DFT results

Formula & Space group & System & Method & Calculated band gap [eV] & expt. \\
\hline
AsLaNNi & P4/nmm & - & r²SCAN & 0.0 & - \\
ilmenite-type NaNbO3 & R-3 & start: r²SCAN & GW (G₀W₀@r2SCAN) & 6.3 & NaNbO3 (Pbcm): band gap 3.4 eV (photoconductivity) \\
LiMgGaTeO6 & R3 & - & HSE06 & 4.2 & - \\
CdInPt4Y2 & P4/mmm & - & r²SCAN & 0.0 & - \\
F3LiRa & Pm-3m & - & HSE06 & 9.1 & - \\
KAsSe2 & C2/c & - & DD-r2SCANH with spin-orbit coupling & 2.4 & - \\
K2TeO3 & P63 & - & HSE06 & 5.1 & - \\
LiInGeS4 & Imma & - & DD-r2SCANH with spin-orbit coupling & 1.1 & - \\
F6HfK2 & P-3 & - & HSE06 & 9.6 & - \\
perite (BiClO2Pb) & - & - & r²SCAN & 2.6 & optical gap 2.45 eV (at an unstated temperature, by diffuse reflectance, on a powder) \\
Ba2PbB6O12 & R-3c & - & HSE06 & 5.4 & - \\